Calculated properties

Calculations on double perovskite Ba2ScNbO6 (Fm-3m, no. 225) (+1.6% biaxial strain in the (001) plane) with DFT-PBEsol (remark: without LO-TO splitting) yield a top zone-centre optical mode of 774 cm^-1.
Calculations on Mo4S6SeTe (Pm) (+1.5% shear strain between [010] and [001]) with PBE+D3(BJ) yield a CBM effective mass of 0.73 m₀.
With GFN1-xTB (tight binding), we obtain for ordered Ge0.1Si0.9 (Cm, no. 8) (+2% uniaxial strain along [010]) a CBM effective mass of 0.37 m₀.
With DFT-PBE, we obtain for cobalt metal (Fm-3m, no. 225) an a-axis lattice constant of 3.518 Å. As measured, it has a = 3.548 Å (α, fcc, phase not stable at room temperature, measurement temperature unclear).
Calculations on TiPtAl2 (Fm-3m, no. 225) with DFT-PBEsol yield a calculated E_g of 0.00 eV.
Calculations on InAl3O6 (R3) (+0.75% biaxial strain in the (10-10) plane) with DFT-PBE yield a c lattice constant of 13.56 Å, a ρ of 4.927 g cm⁻³, an avg. NN distance r_NN of 1.914 Å, a shortest center-to-vertex distance in the Al coordination polyhedron of 1.879 Å, a first-shell Al bond distance (max.) of 2.055 Å and a strain component in the direction normal to (10-10) of -0.488 %.
Calculations on CoPd (P3m1, no. 156) with MEAM (force field) yield a cell volume per atom of 13.1 Å^3/atom.
With SevenNet-0 (machine-learned potential), we obtain for ordered MgGe0.5Si0.5O3 (R3, no. 146) a B_0 of 176 GPa.
With HSE03, we obtain for a two-dimensional (2D) nanosheet of stannous selenide an ionization energy of 4.24 eV.
With AM05, we obtain for ordered Sn0.5Ge0.5As (I-42d, no. 122) a cell volume per atom of 24.9 Å^3/atom.
Calculations on cubic indium digermanate with DFT-PBEsol yield a CBM effective mass of 0.19 m₀.
With DFT-PBEsol, we obtain for ordered Ba0.5Sr0.5RuO3 (Imm2, no. 44) an a-axis lattice constant of 5.577 Å, a b of 7.869 Å, a c lattice constant of 5.615 Å, a ρ of 7.050 g cm⁻³ and an avg. NN distance r_NN of 2.101 Å.
With DFT-PBE, we obtain for La2AsF2Cl (P4mm, no. 99) (remark: doubtful) a hole effective mass m_h* harmonically averaged over directions of 0.336 m₀.
Calculations on CrMoO6 (P4/mmm) (on the lattice of WMoO6) with DFT-PBE yield a near-Fermi-level density of states (DOS, window half-width ≈ 0.2 eV) of 0.548 states/eV per atom and a maximum atom-resolved spin moment of 0.000 μ_B.
Calculations on ZrSiC2 (P6_3mc, no. 186) with HSEsol yield a calculated E_g of 1.48 eV.
With PET-OMat-S (machine-learned potential), we obtain for delafossite copper indium oxide (R-3m, no. 166) a VRH shear modulus G of 41.26 GPa, a Young's modulus (Voigt–Reuss–Hill average) of 110.8 GPa, a C11 of 164.4 GPa, a C12 of 64.79 GPa, a C13 of 89.52 GPa and a C33 of 294.6 GPa.
Calculations on ErCr6Ge6 (P6/mmm) with DFT-PBE yield a ΔE_f of -0.19 eV atom⁻¹.
With DFT-PBE, we obtain for CoWP (Pnma, no. 62) (remark: doubtful: the average over energy may be far from the value at the Fermi level itself, and can even change the other way) a near-Fermi-level density of states (DOS, window half-width ≈ 0.4 eV) of 0.614 states/eV per atom.
Calculations on Al2AsSb (P3m1) (+1% biaxial strain in the (0001) plane) with DFT-PBEsol yield a strain energy of 2.060 meV/atom and a mean biaxial stress (tension positive) of 1.287 GPa.
With DFT-PBE, we obtain for PtPd2TiSi4 (Pm) a ρ of 7.737 g cm⁻³, an avg. NN distance r_NN of 2.489 Å, an a-axis lattice constant of 5.839 Å, a b of 3.206 Å, a c lattice constant of 6.515 Å and a lattice angle β of the conventional cell of 90.43 °.
With SevenNet-0 (machine-learned potential), we obtain for Sr2ScTaO6 (Amm2, no. 38) a ΔE_f of -3.19 eV atom⁻¹.
Calculations on HfTaNbN3 (P21/m) (-2.4% uniaxial strain along [100], other dimensions held) with DFT-PBEsol yield an avg. NN distance r_NN of 2.159 Å, a shortest center-to-vertex distance in the Ta coordination polyhedron of 2.115 Å and a first-shell Ta bond distance (max.) of 2.202 Å.
Calculations on scheelite SrWO4 (I41/a) (at 5 GPa) with rev-vdW-DF2 (remark: doubtful) yield a CBM effective mass of 3.08 m₀.
With SevenNet-l3i5 (machine-learned potential), we obtain for fcc thorium (started as I4/mmm) a B_0 of 57 GPa. In the lab, it shows a bulk modulus of 57.7 GPa (cubic, 298 K).
With rev-vdW-DF2, we obtain for 3R-MoSSe (R3m) (+2% uniaxial strain along [11-20], other dimensions held) a calculated E_g of 0.77 eV. Measurements on MoSSe (Janus 1H monolayer, P3m1) find an optical gap of 1.75 eV (monolayer, 77 K, photoluminescence).
With DFT-PBEsol, we obtain for CdZnAsI (R3m, no. 160) (-3% biaxial strain in the (0001) plane, other dimensions held) a strain energy of 21.21 meV/atom and a mean biaxial stress (tension positive) of -3.825 GPa.
With MACE-MPA-0+D3(BJ) (machine-learned potential), we obtain for wurtzite aluminium arsenide (P6_3mc, no. 186) a cell volume per atom of 22.9 Å^3/atom. In the lab, AlAs (F-43m) shows a volume of 22.67 Å³/atom (diffraction).
Calculations on Cs2ReCl6 (Fm-3m) with RPBE yield a B_0 of 9 GPa.
Calculations on cadmium dolomite (Mg0.5Cd0.5CO3) with DFT-HSE06 yield a calculated direct gap E_g,dir of 6.592 eV.
With DFT-r2SCAN, we obtain for MgCo7O8 (Cm) a magnetic moment per atom of 0.19 μB/atom.
With DFT-PBE, we obtain for MnP-type nickel monosilicide (Pnma, no. 62) a near-Fermi-level density of states (DOS, window half-width ≈ 0.4 eV) of 0.269 states/eV per atom.
With DFT-PBE, we obtain for TiVF6Cl2 (Fm-3m, no. 225) a calculated E_g of 0.00 eV.